DFT results

Sr2FeVO6 (P4/mmm), at 16 GPa by PBE → magnetic moment 0.26 μB/atom
Fe5 Ni2 (C2/m), +2.4% biaxial strain in the (001) plane by PBE → magnetic moment 2.04 μB/atom
Al1 As1 Ga1 N1 (Pmm2), on the lattice of GaAlNP by PBE → Debye temperature (elastic) 418.6 K
Ga1 In3 Se4 (I-42m), +1% biaxial strain in the (001) plane, other dimensions held by LDA → strain-induced change in total energy 1.125 meV atom⁻¹, average in-plane normal stress (+ tensile, − compressive) 0.716 GPa
Al1 Mg1 Sc2 (Fm-3m) by PW91 → N(E) within ~0.2 eV of EF 0.685 states/eV per atom, ⟨vF⟩ 3.100 10⁵ m/s
Cl6 Mn1 Sn1 (R3), +3% biaxial strain in the (0001) plane by rev-vdW-DF2 → highest spin magnetic moment among all atomic sites 4.410 μ_B, strain-induced change in total energy 6.619 meV atom⁻¹, average in-plane normal stress (+ tensile, − compressive) 1.544 GPa
HfO2 (Pca21), -0.75% biaxial strain in the (001) plane by PBE → distance from O to its farthest first-shell neighbor 2.240 Å, strain along the (001) plane normal 0.444 %
Cr1 N1 (I4/mmm), +1.2% biaxial strain in the (100) plane by PBEsol → lattice parameter c 4.108 Å, theoretical density 6.393 g/cm3, nearest-neighbor distance averaged over all atoms 2.043 Å, shortest N–X distance (X in the first shell) 2.043 Å, distance from N to its farthest first-shell neighbor 2.054 Å, strain along the (100) plane normal -0.835 %; vs experiment: unstrained Cr1 N1 (fcc, Fm-3m): density 6.14 g/cm³
Pd2 Pt1 (P-3m1), on the lattice of PtNi2 by PBEsol → nearest-neighbor distance averaged over all atoms 2.539 Å, average of the 12 shortest interatomic distances from the Pd site 2.587 Å
GeSb2Se4, sheet by RPBE (remark: doubtful) → IP 4.71 eV
Nb1 O4 V1 (Cmmm), +2% biaxial strain in the (010) plane, other dimensions held by PBE → N(E) within ~0.2 eV of EF 0.583 states/eV per atom, spin polarization P close to the Fermi level 85.67 %, highest spin magnetic moment among all atomic sites 1.592 μ_B
In2AsSb (P-4m2) by SCAN (remark: doubtful: it includes the strain energy of another functional's geometry) → formation enthalpy -0.23 eV per atom
Mo1 S2 Se2 W1 (P3m1), +1% biaxial strain in the (0001) plane, other dimensions held by GLLB-SC → theoretical Eg^dir 1.628 eV; vs experiment: Mo1 S2 Se2 W1 (alloy, P63/mmc): optical gap 1.74 eV (nanostructure, UV-Vis absorbance)
TiWCo3Al3 (R-3m) by r²SCAN → average volume per atom 13.4 Å³/atom
Pb3STe2 (I4/mmm), +2.4% uniaxial strain along [001] by LDA (VWN) (remark: doubtful: the gap is so narrow that the bands may be crossed or inverted) → theoretical bandgap energy 0.09 eV
Nb1 O5 Ta1 (Pmn21), +2% uniaxial strain along [001] by PBE → average volume per atom 14.3 Å³/atom
Hf2 N3 V1 (P-3m1), +2.4% biaxial strain in the (11-20) plane, other dimensions held by LAK → N(E) within ~0.4 eV of EF 0.421 states/eV per atom
GeBiScTe4, sheet by PBEsol (remark: without LO-TO splitting) → highest Γ-point phonon frequency 232 cm-1
Si4 Ti1 V1 (P2/c) by r²SCAN → shortest Ti–X distance (X in the first shell) 2.533 Å, distance from Ti to its farthest first-shell neighbor 2.743 Å
cubic Laves phase NbCr2, -1% biaxial strain in the (111) plane by PBEsol → N(E) within ~0.2 eV of EF 1.069 states/eV per atom, strain-induced change in total energy 2.792 meV atom⁻¹, average in-plane normal stress (+ tensile, − compressive) -3.453 GPa
CuO (P42/mmc) by PBEsol → bulk modulus 164 GPa
O2 Ti1 (P42/nmc) by GW (G0W0 from PBE) → theoretical Eg^dir 3.854 eV; vs experiment: O2 Ti1 (anatase, I41/amd): smallest direct gap 3.5 eV
In2Ga2SSe3 (P3m1), -1.2% biaxial strain in the (0001) plane by PBE+D3(BJ) → average volume per atom 25.7 Å³/atom
Ge1 Li8 O6 (P63cm) by PET-MAD-S 1.6 (machine-learned potential) → average volume per atom 9.2 Å³/atom; vs experiment: volume 9.37 Å³/atom (diffraction)